At the HSE level, Ti2MoAl [P42/mmc] shows an E_form of -0.17 eV/atom.
Measurements on Bi2SiO5 (Cmc21) find a = 15.19, c = 5.314 Å (on the paper's own axes). At the r²SCAN level, orthorhombic Bi2SiO5 [Cmc2_1, No. 36] (-3% uniaxial strain along [100]) shows an a of 14.78 Å, a b-axis length of 5.560 Å, a unit-cell parameter c of 5.355 Å, a calculated density of 7.939 g/cm^3, an average distance from each atom to its closest neighbor of 1.892 Å and a minimum distance from Si to its nearest neighbors of 1.604 Å.
According to GGA-PBEsol, Al6P5As [P-4m2] (+1.6% uniaxial strain along [001]) has a strain energy per atom of 1.338 meV atom⁻¹ and an axial stress under uniaxial loading (tensile positive) of 1.335 GPa.
At the M06 level, orthorhombic NbGaO4 [Pnc2, No. 30] shows a calculated band gap of 5.57 eV.